DFT results

| compound | space group | case | theory | remark | result | lab value |
|---|---|---|---|---|---|---|
| boron subphosphide (B₆P) | R3̄m, No. 166 | (101̄0) biaxial strain, ε = +1% | PBEsol | without LO-TO splitting | maximum zone-center phonon frequency (no LO-TO splitting) 1037 cm-1 | - |
| TaV4WC6 | P-6 | +1.6% biaxial strain in the (0001) plane | PBEsol | - | atomic volume 10 Å^3/atom | - |
| In₂CuLiSe₄ | I4̄, No. 82 | - | PET-OMAD-S (machine-learned potential) | - | atomic volume 25 Å^3/atom | - |
| Al₄Ni₃Ag | P4/mmm, No. 123 | - | rSCAN | - | average DOS within approximately ±0.2 eV of the Fermi level 0.313 states/eV per atom | - |
| PbMgO₂ | P4mm, No. 99 | - | LDA | - | formation energy from the elements -1.7 eV/atom | - |
| FeNaK₃Cl₆ | R3̄m, No. 166 | - | PBEsol | - | formation energy from the elements -1.6 eV/atom | - |
| Cd2MgZnS4 | P2221 | - | PBE+D3 | - | formation energy from the elements -1.0 eV/atom | - |
| Ni₆CoPd | R3̄m, No. 166 | - | vdW-DF-C09 | - | theoretical bandgap 0.0 eV | - |
| zinc-blende cadmium sulfide | F4̄3m, No. 216 | (001) biaxial strain, ε = -3% | GW (G0W0 from PBE) | - | theoretical bandgap 1.9 eV | unstrained CdS (sphalerite, F-43m): band gap 2.42 eV (298 K) |
| LiFe₃ | Pm3̄m, No. 221 | - | LDA | - | magnetic moment per atom 1.3 μ_B/atom | - |
| Fe₂Na₂F₇ | Imm2, No. 44 | - | PBE+U | - | formation energy from the elements -2.8 eV/atom | - |
| TiSi₄C₅ | R3m, No. 160 | - | GFN1-xTB (tight binding) | - | bulk modulus B_0 192 GPa | - |
| Sc4InN5 | R-3m | - | PET-OMAD-S (machine-learned potential) | - | elastic modulus C44 110.1 GPa; ν_H 0.230; longitudinal sound speed in the polycrystalline material 8.350 km/s; polycrystalline transverse sound velocity 4.942 km/s; Θ_D (elastic) 723.6 K | - |
| CuAu-ordered GaP₀.₅As₀.₅ | - | (001) biaxial strain, ε = -2% | GFN1-xTB (tight binding) | - | lowest optical-branch frequency at the BZ center (negative for an imaginary mode) 72.66 cm-1 | - |
| Sn₄S₃Se₂Te₃ | Pm, No. 6 | uniaxial [010] strain of -3.6% | optB86b-vdW | doubtful: it includes the strain energy of another functional's geometry | ΔE vs. the undeformed cell 7.486 meV/atom | - |
| fluorite-type tin dioxide | Fm3̄m, No. 225 | - | rSCAN | - | theoretical bandgap 0.4 eV | SnO2 (rutile, P42/mnm): band gap 3.8 eV (powder, UV-vis-NIR diffuse reflectance) |
| magnesium gallate (MgGa₂O₄) | R3m, No. 160 | - | SevenNet-l3i5 (machine-learned potential) | - | formation energy from the elements -2.1 eV/atom | - |
| SiC | F-43m | on the lattice of GeC | r²SCAN | - | mean NN distance 1.979 Å; mean bond length between the Si site and its 4 nearest neighbours 1.979 Å | - |
| CoMnTe₂S₂ | Pm, No. 6 | (001)-plane biaxial strain: +3.6%, cell clamped out of plane | PBE | doubtful | mean NN distance 2.410 Å; distance from sulfur to the closest atom in its first coordination shell 2.300 Å; first-shell S bond distance (max.) 2.900 Å | - |
| ReMoS₄ | - | nanosheet, in-plane ε_xx = ε_yy = -0.8% | optB88-vdW | - | average DOS within approximately ±0.2 eV of the Fermi level 0.529 states/eV per atom | - |
| LiNaB₂F₈ | Amm2, No. 38 | (010)-plane biaxial strain: +1%, cell clamped out of plane | HSE06@PBE | - | theoretical bandgap 10.4 eV | - |
| BiSnSbTe₄ | - | nanosheet | PBE | - | effective mass of electrons 0.11 m_0 | - |
| CuHFCl | R3m, No. 160 | (0001) biaxial strain, ε = +1% | LDA | - | ΔE vs. the undeformed cell 0.963 meV/atom; average in-plane normal stress (+ tensile, − compressive) 0.995 GPa | - |
| In2TeS | R-3m | at 1 GPa | SevenNet-0 (machine-learned potential) | - | atomic volume 27 Å^3/atom | - |
| Co3NiSi8 | C2/m | -1% uniaxial strain along [010] | r²SCAN | - | cell length a 12.51 Å; cell length b 3.723 Å; c 6.541 Å; mass density 5.089 g/cc; mean NN distance 2.292 Å; distance from cobalt to the closest atom in its first coordination shell 2.286 Å | - |
| trimolybdenum phosphide (Mo₃P) | I4̄2m, No. 121 | uniaxial [001] strain of -2.25%, laterally clamped | r²SCAN+D3(BJ)-ATM | doubtful: it includes the strain energy of another functional's geometry | ΔE vs. the undeformed cell 15.01 meV/atom | - |
| ordered Ge₁.₅Si₁.₅N₄ | P6̄, No. 174 | - | GLLB-SC | - | effective mass of electrons 0.35 m_0 | - |
| ordered In₀.₅Sc₀.₅N | P3m1, No. 156 | (0001) biaxial strain, ε = +2% | PBE0 | - | theoretical bandgap 3.0 eV | - |
| PbTaSe₂ | P6̄m2, No. 187 | - | PBE | - | atomic volume 25 Å^3/atom | volume 23.96 Å³/atom (diffraction) |
| φ-In₂Ag | I4/mcm, No. 140 | - | PBE | - | mass density 7.997 g/cc; mean NN distance 2.961 Å; cell length a 6.994 Å; c 5.731 Å; mean bond length between the Ag site and its 10 nearest neighbours 2.981 Å | a = 6.883, c = 5.615 Å (CuAl2 type) |
| Ti₂Ta₃C₅ | C2/m, No. 12 | uniaxial [010] strain of -0.75% | MACE-MPA-0 (machine-learned potential) | - | ΔE vs. the undeformed cell 1.254 meV/atom; uniaxial stress (tension positive) -5.020 GPa | - |
| CuCoTi₂ | P4/mmm, No. 123 | - | PBEsol | doubtful | maximum local spin moment 0.415 μ_B | - |